Computed values

formula  symmetry  system  functional  remark  result  expt.
Ag2GeMgS4  I-42m  -  DFT-LDA  -  bulk modulus 70 GPa  -
Au2InAl3  P-4m2  -  DFT (PBEsol)  without LO-TO splitting  highest zone-center phonon 280 cm-1  -
Ga2In3P4Sb  R3m  -0.8% biaxial strain in the (0001) plane  r2SCAN meta-GGA  -  strain normal to the (0001) plane 0.409 %  -
stannane  C2/c  at 1 GPa  HSE06+D3  -  lowest optical phonon at the zone centre (negative if imaginary) 33.88 cm⁻¹  -
Mn6Al2GaSi3  Immm  -  HSE06 hybrid DFT  doubtful: it relaxed to a cell whose proportions differ from the given one's by over 8%  volume 14.8 Å³/atom  -
AgCl4Li3  R3m  +2% biaxial strain in the (0001) plane, other dimensions held  r2SCAN meta-GGA  -  energy relative to the unstrained cell 2.808 meV/atom; mean in-plane stress, positive in tension 0.991 GPa  -
AuPdSn  F-43m  -  HSE06 hybrid DFT  -  volume 20.9 Å³/atom  -
N4NbTi2Zr  R3m  -  r2SCAN meta-GGA  -  formation energy -1.71 eV/atom  -
1T-palladium diselenide  -  -  HSE06 hybrid DFT  -  volume 20.4 Å³/atom  PdSe2 (Pbca): volume = 21.20 Å³/atom (diffraction)
Al3AsBP3  Pm  -  DD-RSH-CAM  -  calculated band gap 1.45 eV  -
CaCuYZn  F-43m  -  r2SCAN meta-GGA  -  volume 22.1 Å³/atom  -
CuKO  I4/mmm  +3% biaxial strain in the (001) plane  HSE06 hybrid DFT  -  volume 20.9 Å³/atom  unstrained CuKO (I4/mmm): volume = 19.82 Å³/atom (diffraction)
Al4P3Bi  R3m  -  rev-vdW-DF2  -  volume 23.3 Å³/atom  -
Al2N4ScY  C2/m  +2.4% biaxial strain in the (010) plane  HSE12s  -  calculated band gap 2.04 eV  -
NiZn5  R32  -  HSE06 hybrid DFT  without LO-TO splitting  highest zone-center phonon 229 cm-1  -
CdCu2S4Ti  I-42m  -1% uniaxial strain along [100]  r2SCAN meta-GGA  doubtful  static dielectric constant 13.1  -
AlBIn2Sb4  Amm2  -  SCAN  -  density of states within about 0.2 eV of the Fermi level 0.051 states/eV per atom  -
LaPRh  I41md  -  DFT-LDA  -  density of states within about 0.2 eV of the Fermi level 0.551 states/eV per atom  -
Co2FeNNi  P4/mmm  on the lattice of FeCo2PdN  r2SCAN meta-GGA  without LO-TO splitting  highest zone-center phonon 652 cm-1  -
AgN2NaO6  R-3  -  r2SCAN meta-GGA  -  energy of mixing from NaNO3 and AgNO3 in the R-3c structure -1.703 meV/atom  -
B4MgSc  Pmma  2 + 2 superlattice  LDA (VWN)  -  density of states within about 0.4 eV of the Fermi level 0.194 states/eV per atom  -
CdIn3Sr2  Cm  -  r2SCAN meta-GGA  -  resistivity at 300 K 36.6 μΩ cm  -
LaSb2O4I  P4/mmm  -  r²SCANh  -  volume 18.3 Å³/atom  -
Hf6Rh4TiZr  I4mm  -  mBEEF  -  formation energy -0.67 eV/atom  -